orthorhombic Al4GaP5 (Imm2), in the GaAl4As5 lattice; HSE; computed minimum direct band gap 2.555 eV
rhombohedral As2Ba4BrH (R-3m), -1.5% equibiaxial strain in (0001); DSH; computed minimum direct band gap 2.533 eV
tetragonal AlBN2 (P-4m2), at 5 gigapascals; GGA-PBEsol; computed minimum direct band gap 2.931 eV
rhombohedral BiRbS2 (R3m), in the CsBiS2 lattice; PBEsol+D3(BJ); computed minimum direct band gap 1.705 eV
orthorhombic Ba2S4Si (Ama2), in the Sr2SiS4 lattice; DD-RSH-CAM; computed minimum direct band gap 4.795 eV
orthorhombic Cd3STe2 (Imm2), -3% biaxial strain in (001), no Poisson relaxation; HSE; computed minimum direct band gap 1.470 eV; E_strain 18.45 meV/atom; average of the two in-plane principal stresses (tension taken as positive) -3.317 GPa
orthorhombic Mg4SSe3 (Pmmm); HSE; computed minimum direct band gap 2.777 eV
B-O5Ta2 (C2/c), at 6 gigapascals; HSE; computed minimum direct band gap 5.042 eV [observed: O5Ta2 (Amm2) at ambient pressure: band gap = 4.0 eV (powder, diffuse reflectance)]
Ca2LaTaO6 (R-3), at 20 GPa; LDA (VWN); computed minimum direct band gap 3.809 eV
baddeleyite-type NNbO (P21/c); HSE; computed minimum direct band gap 2.869 eV [observed: NNbO (P21/c): optical gap = 2.1 eV (at an unstated temperature, on a film)]
orthorhombic AlLuO8Ta2 (Imm2); TASK; computed minimum direct band gap 4.177 eV
rock-salt OZn; HISS; computed minimum direct band gap 5.107 eV [observed: OZn (adamantine, P63mc): band gap = 3.3 eV (300 K)]
orthorhombic GeSi3 (Cmcm); HLE17; computed minimum direct band gap 1.280 eV
Sr2CdAsSb (Cmc21); LDA; computed minimum direct band gap 0.366 eV
monoclinic Ag2Al2Se3Te (C2), -1% equibiaxial strain in (001); MN15; computed minimum direct band gap 3.517 eV
monoclinic Cl4La4SSe3 (Pm), +1.2% equibiaxial strain in (001); HSE; computed minimum direct band gap 2.214 eV